formula; symmetry; case; method; remark; highest-frequency Γ mode without LO–TO splitting [1/cm]; lab value
trigonal germania; #164; -; HSE06+D3(BJ); without LO-TO splitting; 640; GeO2 (rutile, P42/mnm): highest zone-centre phonon = 870 cm⁻¹ (B2g Raman)
hexagonal Mo2CSi; #194; in the Ti2CSi lattice; PET-OMAD-S (machine-learned potential); without LO-TO splitting; 632; -
InGaN2; P3m1; -1% uniaxial strain along [0001]; r2SCAN meta-GGA; without LO-TO splitting; 668; -
cubic InCoPdSc; #216; -; HSE06 hybrid DFT; without LO-TO splitting; 233; -
monoclinic AlSbAs2; #8; -; GGA-PBEsol; without LO-TO splitting; 292; -
Zr4Ta4Se3S; I4mm; -; r2SCAN+D3(BJ); without LO-TO splitting; 333; -
tetragonal HgW8; #139; -; GGA-PBEsol; without LO-TO splitting; 210; -
MgHfIrZn; F-43m; -; BLYP; without LO-TO splitting; 269; -
tetragonal CaHgC4N4S4; #82; -; GGA-PBEsol; without LO-TO splitting; 2122; -
rhombohedral barium bismuthate; -; -; r2SCAN meta-GGA; "doubtful: the cell's symmetry or starting geometry may have kept it from a lower structure; without LO-TO splitting"; 518; BaBiO3 (breathing-distorted perovskite, C2/m): highest zone-centre phonon = 565 cm⁻¹ (Raman scattering)
BaCuTe2; I-4m2; -; r2SCAN meta-GGA; without LO-TO splitting; 164; -
orthorhombic VCs2I3F; #71; [010] axis strained uniaxially by +3%; HISS; without LO-TO splitting; 312; -